Simulation summary

| crystal | space group | theory | static dielectric constant κ | expt. |
|---|---|---|---|---|
| Na2Co(HPO3)2 | #19 | r2SCAN+U and HSE06 | 7.0 | - |
| Cs2SrV4O12 | #123 | DFT-r2SCAN | 7.5 | - |
| PtSnO4 | #109 | DFT-r2SCAN | 11.8 | - |
| Ca2TiO4 | #62 | DFT-r2SCAN | 8.4 | - |
| Ag2MgSnSe4 | #82 | r2SCAN and r2SCAN+rVV10 | 9.8 | - |
| AlB12C2 | #8 | r2SCAN and HSE06 | 15.2 | - |
| PdIrF6 | R-3 | r2SCAN and HSE06 | 5.3 | - |
| Ca3MgMnO6 | #167 | r2SCAN+U and HSE06 | 13.7 | - |
| Bi3GaS6 | Cmc21 | r2SCAN and r2SCAN+rVV10 | 63.3 | - |
| NH4GdP4O12 | C2/c | r2SCAN and HSE06 | 6.5 | - |
| Sr7CaPd2O12 | #155 | DFT-r2SCAN | 13.8 | - |
| Lu3AlO6 | Cmc21 | DFT-r2SCAN | 13.2 | - |
| EuVO4 | I41/a | r2SCAN and HSE06 | 18.4 | EuVO4 (I41/amd): static permittivity = 11.6 (polycrystal, microwave dielectric measurement) |
| LiLa(CO3)2 | C2/c | DFT-r2SCAN | 9.3 | - |
| Zn2V3O8 | #12 | r2SCAN+U and HSE06 | 37.4 | - |
| K2Ca2(CO3)3 | R3 | DFT-r2SCAN | 7.6 | - |